According to GGA-PBEsol, SrCa5S2Se4 (space group C2/m, monoclinic) has a compression modulus of 54 GPa. According to r2SCAN+D3(BJ), LiAlTe2O8 (space group C2/m) has an E_form of -1.54 eV atom⁻¹. At the vdW-DF-cx level, Pd2CuIn (space group P4/mmm) shows an E_form of -0.35 eV atom⁻¹. At the LDA level, SnTeSe (space group Pmn2_1, orthorhombic) shows a volume per atom of 29.2 Å3/atom. At the HSE level, La3ZnIn2 (space group P4/mmm, tetragonal) (+0.75% biaxial strain in the (001) plane) shows a calculated band gap E_g of 0.00 eV. According to LDA (VWN), Ir7Zn (space group Fm-3m, cubic) (remark: doubtful) has a density of states N(E) averaged over approximately E_F ± 0.2 eV of 0.764 states/eV per atom. At the PET-OMAD-S (machine-learned potential) level, BaMg2SbBi (space group P3m1) shows an elastic stiffness c44 of 25.14 GPa, a Hill-averaged Poisson ratio of 0.245, a longitudinal wave velocity of the polycrystalline aggregate of 3.504 km/s, a transverse elastic wave velocity in the polycrystal of 2.035 km/s and a Θ_D (elastic) of 210.7 K. At the PET-OMat-S (machine-learned potential) level, Cd6Se4TeS (space group Cm, monoclinic) shows a Hill-averaged shear modulus G_H of 14.88 GPa, a Young's modulus (Voigt–Reuss–Hill average) of 40.11 GPa, a Hill-averaged Poisson ratio of 0.347, a longitudinal wave velocity of the polycrystalline aggregate of 3.478 km/s, a transverse elastic wave velocity in the polycrystal of 1.682 km/s and a Θ_D (elastic) of 180.6 K. According to GGA-PBEsol, Hf4InB2P (space group P-6m2, hexagonal) has an electron-phonon resistivity at 300 K of 47.9 μΩ cm. At the HSE level, CoPt7 (space group Fm-3m, cubic) (remark: doubtful; without LO-TO splitting) shows an ω_max(Γ) of 206 cm^-1. At the PET-OMat-S (machine-learned potential) level, Zr4Pt2CN (space group P-3m1, trigonal) (remark: without LO-TO splitting) shows an ω_max(Γ) of 498 cm^-1. At the GGA-PBEsol level, MgY2ZrN4 (space group I-42m, tetragonal) (on the lattice of MgIn2ZrN4) shows a lowest optical phonon frequency at Γ (imaginary shown as negative) of 170.0 cm^-1, an average high-frequency dielectric constant of 6.741, a long-wavelength index of refraction (isotropic average) of 2.596 and a birefringence n_∥ − n_⊥ relative to the optic axis of 0.064. At the GGA-PBEsol level, RuIrAu2 (space group I-4m2, tetragonal) shows a lowest optical phonon frequency at Γ (imaginary shown as negative) of 116.2 cm^-1. According to HSE, Ba2HfZrP4 (space group P2/m, monoclinic) has a lowest optical phonon frequency at Γ (imaginary shown as negative) of 68.72 cm^-1. According to mBEEF, FeRh2In (space group R-3m) (+2% biaxial strain in the (0001) plane, other dimensions held) (remark: not the ground state) has a density of states N(E) averaged over approximately E_F ± 0.4 eV of 0.667 states/eV per atom and a maximum local spin moment of 3.519 μB. At the PET-MAD-S 1.6+D3(BJ) (machine-learned potential) level, ZnAt2 (space group P4_2/nmc, tetragonal) shows a volume per atom of 38.1 Å3/atom. According to GFN1-xTB (tight binding), SiGe (space group P2_1, monoclinic) has a calculated band gap E_g of 0.76 eV. When Si0.5Ge0.5 (alloy, amorphous) is measured, the optical gap is 1.45 eV (film, hydrogenated a-Si,Ge:H, about 50 at.% Ge, glow discharge, Tauc plot). At the HSE level, Y4Au3Cd (space group P4/mmm, tetragonal) shows a lowest optical phonon frequency at Γ (imaginary shown as negative) of 40.46 cm^-1. According to r²SCAN, Ga3Sb2N (space group Cmc2_1, orthorhombic) has an isotropic average of the lattice thermal conductivity tensor at room temperature of 15.03 W/(m·K) and an isotropic average of the lattice thermal conductivity tensor at room temperature in the absence of isotopic disorder of 15.40 W/(m·K). At the r²SCAN level, Cu4TiTe4 (space group I-42m, tetragonal) (+0.75% uniaxial strain along [110]) shows a unit-cell edge length a of 5.977 Å, a unit cell dimension c of 12.02 Å, a theoretical density of 6.285 g/cc, an average distance from each atom to its closest neighbor of 2.572 Å, a minimum first-shell distance around Cu of 2.552 Å and a longest Cu–X distance (X = first-shell neighbor) of 2.856 Å. At the HSE level, Al4S4TeSe (space group Imm2, orthorhombic) shows a calculated lowest direct band-gap energy E_dir of 3.668 eV. At the MACE-MPA-0 (machine-learned potential) level, HfTi3N4 (space group Pmmm) shows a volume per atom of 10.2 Å3/atom. At the PET-OMat-S (machine-learned potential) level, CsCl-type RhAl (remark: without LO-TO splitting) shows an ω_max(Γ) of 273 cm^-1. According to PET-MAD-S 1.6 (machine-learned potential), Mg2SiGeN4 (space group Pc, monoclinic) has a Hill-averaged shear modulus G_H of 101.4 GPa, a Young's modulus (Voigt–Reuss–Hill average) of 252.9 GPa, a maximum zone-centre phonon frequency ω_max of the modelled cell of 879.8 cm^-1, an energy of mixing ΔE_mix (reference states: MgSiN2 and MgGeN2, both in space group Pna21) of 0.732 meV/atom, a Hill-averaged Poisson ratio of 0.247 and a longitudinal wave velocity of the polycrystalline aggregate of 8.899 km/s. According to Stillinger-Weber (force field), CdHgZn6Se8 (space group P3m1) has a compression modulus of 62 GPa. At the LDA level, Sn5SSe2Te2 (space group R3m, rhombohedral) shows a volume per atom of 27.0 Å3/atom. According to r²SCAN, Ta6Mn4CoPd (space group I4/mmm, tetragonal) has an E_form of -0.09 eV atom⁻¹. According to vdW-DF3-opt2, InN (space group F-43m) (at 7.5 GPa) (remark: without LO-TO splitting) has an ω_max(Γ) of 482 cm^-1. Experimentally, InN (F-43m) has a highest zone-centre phonon of 457 cm⁻¹ (film, Raman scattering). At the HSE level, BaMg4Ga2Pb (space group P4/mmm) shows a compression modulus of 39 GPa. According to PET-OMAD-S (machine-learned potential), PbGeP2 (space group I-42d, tetragonal) has a lowest optical phonon frequency at Γ (imaginary shown as negative) of 30.93 cm^-1. According to MACE-MPA-0 (machine-learned potential), BaAu2Ni (space group R-3m, rhombohedral) has a compression modulus of 50 GPa. According to r2SCAN+D3(BJ)-ATM, Zr2SSeTe2 (space group P3m1, trigonal) has a density of states N(E) averaged over approximately E_F ± 0.2 eV of 0.121 states/eV per atom.